{"compound": "SrIn2Se4", "space_group": "Cccm", "method": "r2SCAN meta-GGA", "V/N [Å^3/atom]": 29.8}
{"compound": "Co3Sn2S2", "space_group": "R-3m", "expt.": "volume = 15.54 Å³/atom (diffraction)", "method": "PET-OMat-S (machine-learned potential)", "V/N [Å^3/atom]": 15.8}
{"compound": "GeSi3", "space_group": "P-4m2", "system": "-1.5% biaxial strain in the (100) plane", "method": "GGA-PBEsol", "V/N [Å^3/atom]": 20.3}
{"compound": "AlAsIn2Sb2", "space_group": "P3m1", "method": "GGA-PBEsol", "V/N [Å^3/atom]": 30.6}
{"compound": "Li2CeAs2", "space_group": "P-3m1", "method": "GGA-PBE", "V/N [Å^3/atom]": 21.7}
{"compound": "Au2CuNi3Sn6", "space_group": "P-3m1", "method": "PET-OMat-S (machine-learned potential)", "V/N [Å^3/atom]": 19.5}
{"compound": "W3VS8", "space_group": "Imm2", "system": "+1% uniaxial strain along [100]", "method": "PBE+D3(BJ)", "V/N [Å^3/atom]": 17.2}
{"compound": "CGeSi2", "space_group": "P3m1", "system": "at 8 GPa", "method": "CHGNet 0.3.0 (machine-learned potential)", "remark": "doubtful: it relaxed to a cell whose proportions differ from the given one's by over 8%", "V/N [Å^3/atom]": 13.5}
{"compound": "GaIn2O6Sc", "space_group": "R3", "method": "MACE-MPA-0+D3(BJ) (machine-learned potential)", "V/N [Å^3/atom]": 11.9}
{"compound": "Br5ClCs2PbSn", "space_group": "Amm2", "method": "MACE-MPA-0 (machine-learned potential)", "V/N [Å^3/atom]": 41.4}
{"compound": "NbO8Ti3", "space_group": "C2/m", "system": "-0.75% biaxial strain in the (001) plane", "method": "GGA-PBE", "V/N [Å^3/atom]": 11.0}
{"compound": "AlCo8Nb3", "space_group": "R3m", "method": "GGA-PBE", "V/N [Å^3/atom]": 12.5}
{"compound": "Cd2Os2O7", "space_group": "Fd-3m", "system": "-1% uniaxial strain along [111]", "method": "GGA-PBEsol", "V/N [Å^3/atom]": 12.0}
{"compound": "MnS", "space_group": "I-4m2", "system": "+1% biaxial strain in the (001) plane", "expt.": "unstrained MnS (F-43m): volume = 21.95 Å³/atom (diffraction)", "method": "GGA-PBE", "V/N [Å^3/atom]": 20.8}
{"compound": "ClMnO3Sr2", "space_group": "P4/nmm", "system": "spins alternating (100) planes", "expt.": "ClMnO3Sr2 (P4/nmm): volume = 15.54 Å³/atom (diffraction)", "method": "GGA-PBEsol", "V/N [Å^3/atom]": 15.3}
{"compound": "AgF2H", "space_group": "R-3m", "method": "SevenNet-l3i5 (machine-learned potential)", "V/N [Å^3/atom]": 14.9}
{"compound": "Cd5Sr2Zn5", "space_group": "P-6m2", "method": "PW91", "V/N [Å^3/atom]": 21.2}
{"compound": "Ca2NaO6Os", "space_group": "Fm-3m", "method": "MACE-MPA-0 (machine-learned potential)", "V/N [Å^3/atom]": 13.0}
{"compound": "SiC", "space_group": "P-6m2", "expt.": "SiC (R3m): volume = 10.35 Å³/atom (diffraction)", "method": "PET-OMat-S (machine-learned potential)", "V/N [Å^3/atom]": 9.1}
{"compound": "fluorite-type SiO2", "space_group": "Fm-3m", "expt.": "SiO2 (P3221): volume = 12.56 Å³/atom (diffraction)", "method": "PBE+D3", "V/N [Å^3/atom]": 8.1}
{"compound": "Cd8SSe4Te3", "space_group": "P3m1", "system": "-1% biaxial strain in the (0001) plane", "method": "GGA-PBE", "V/N [Å^3/atom]": 31.3}
{"compound": "HfO8SiZn4", "space_group": "I-4", "method": "GGA-PBEsol", "V/N [Å^3/atom]": 12.4}
{"compound": "ThCr2Si2-type As2BaPd2", "space_group": "I4/mmm", "system": "started as I4/mmm", "method": "GGA-PBEsol", "V/N [Å^3/atom]": 20.6}
{"compound": "GeSSe", "space_group": "P2/m", "method": "DFT-LDA", "V/N [Å^3/atom]": 20.2}